## WLi2F6 (P-31m), neutral W antisite on the Li site (W_Li), 27-atom cell
DFT-r2SCAN results
average outward movement of the atoms coordinating the defect site: 0.067 Å
maximum host-atom displacement Δr_max: 0.262 Å

## Cu2Sr2SSeF2 (P4mm), neutral F-site vacancy (V_F), 32-atom cell, from the pure elements
r2SCAN+D3(BJ) results
remark: doubtful: it includes the strain energy of another functional's geometry
formation enthalpy: 6.9 eV

## AuScBaS3 (Cmcm), Ag-for-Au substitution (Ag_Au), 1 in 6
HSEsol+SOC results
calculated maximum gap around the Fermi energy: 1.969 eV
calculated energy gap between occupied and unoccupied states: 1.969 eV

## NbLaCaBaO6 (Cm)
DFT-HSE06 results
ΔH_mix relative to Ba2LaNbO6 (C2/m) and Ca2LaNbO6 (C2/m): 15.07 meV per atom

## ordered In0.5Ga0.5As0.75Sb0.25 (Cm), (010)-oriented surface, 10.6 Å film
DFT-r2SCAN results
calculated E_g (direct): 0.880 eV

## ordered Hf0.75Ti0.25Se2 (R-3m)
HSEsol results
calculated E_gap: 0.6 eV

## Sr2Pt8Sb5P7 (P1)
PET-OMat-S (machine-learned potential) results
cell volume per atom: 21 Å³ per atom

## modified-fluorite RuO2
SG4 results
DOS near E_F (about ±0.4 eV): 0.536 states/eV per atom

## In3Al2P5 (Cm), neutral Al-on-In antisite (site 2 of 3), 30-atom cell
DFT (LDA) results
calculated maximum gap around the Fermi energy: 1.434 eV
calculated energy gap between occupied and unoccupied states: 1.434 eV
experiment: In3Al2P5 (alloy, P63mc): band gap 2.23 eV (nanostructure, 300 K, photoluminescence)

## Mg2In4AlZnSn4 (I222)
DFT-r2SCAN results
cell volume per atom: 25 Å³ per atom

## ordered Cs0.25Rb0.75Se3 (P1)
PET-OMat-S (machine-learned potential) results
polycrystalline shear modulus in the Voigt-Reuss-Hill approximation: 3.93 GPa
Young's modulus (Voigt–Reuss–Hill average): 10.09 GPa
highest Γ-point phonon frequency of the simulation cell: 251.9 1/cm
ΔH_mix relative to CsSe3 (P-1) and RbSe3 (P-1): 2.264 meV per atom
Poisson's ratio (Hill): 0.284
longitudinal wave velocity of the polycrystalline aggregate: 1.850 km/s

## YBaSe2F (P4/mmm), Sr-for-Y substitution (Sr_Y), 1 in 8
DFT-PBEsol results
calculated maximum gap around the Fermi energy: 1.722 eV
calculated energy gap between occupied and unoccupied states: 0.000 eV

## Co2CaAs2 (I4/mmm)
DFT-PBEsol results
a-axis lattice constant: 3.962 Å
c lattice constant: 10.10 Å
crystal density: 6.450 g cm⁻³
nearest-neighbor distance averaged over all atoms: 2.466 Å
separation of the closest pair of atoms: 2.305 Å
experiment: c = 10.273 Å (ThCr2Si2-type collapsed tetragonal, x-ray diffraction)

## AuTlS2 (P4/mbm)
HISS+SOC results
electron effective mass: 0.33 m_0

## Sc3MgS (Pm-3m), Se-for-S substitution (Se_S), 12.5% Se
DFT (LDA) results
DOS near E_F (about ±0.4 eV): 0.958 states/eV per atom

## RhMg2Sr (R3m)
DFT-HSE06 results
DOS near E_F (about ±0.4 eV): 0.389 states/eV per atom

## ordered ZnS0.25Te0.75 (R3m)
rev-vdW-DF2 results
calculated maximum gap around the Fermi energy: 0.398 eV
calculated energy gap between occupied and unoccupied states: 0.398 eV

## In3AsS3 (Cm), (010)-oriented surface, 10.1 Å film
DFT-HSE06 results
electron affinity χ: 4.3 eV

## Ga2PdIrLa (P4/nmm)
DFT-PBEsol results
DOS near E_F (about ±0.2 eV): 0.811 states/eV per atom

## TiC2O6 (P21/c), B substituting for C, 25% B
GW (G₀W₀@r2SCAN) results
calculated energy gap between occupied and unoccupied states: 2.644 eV

## Mn2Rh3Ge (P-3m1), neutral Mn-on-Rh antisite (next to 2 Ge and 6 Mn), 36-atom cell, from the pure elements
DFT-PBEsol results
formation enthalpy: 0.9 eV

## Mn5Si3-type Zr5Si3, Pb-for-Si substitution (Pb_Si), 16.7% Pb
DFT-PBEsol results
DOS near E_F (about ±0.4 eV): 0.554 states/eV per atom

## Zn12CoMg (C2/m), (110)-oriented surface, 11.7 Å film
DFT-PBEsol results
DOS near E_F (about ±0.2 eV): 0.319 states/eV per atom

## Rh2TaMg (P4/mmm), W-for-Ta substitution (W_Ta), 1 in 8
DFT-r2SCAN results
DOS near E_F (about ±0.4 eV): 0.514 states/eV per atom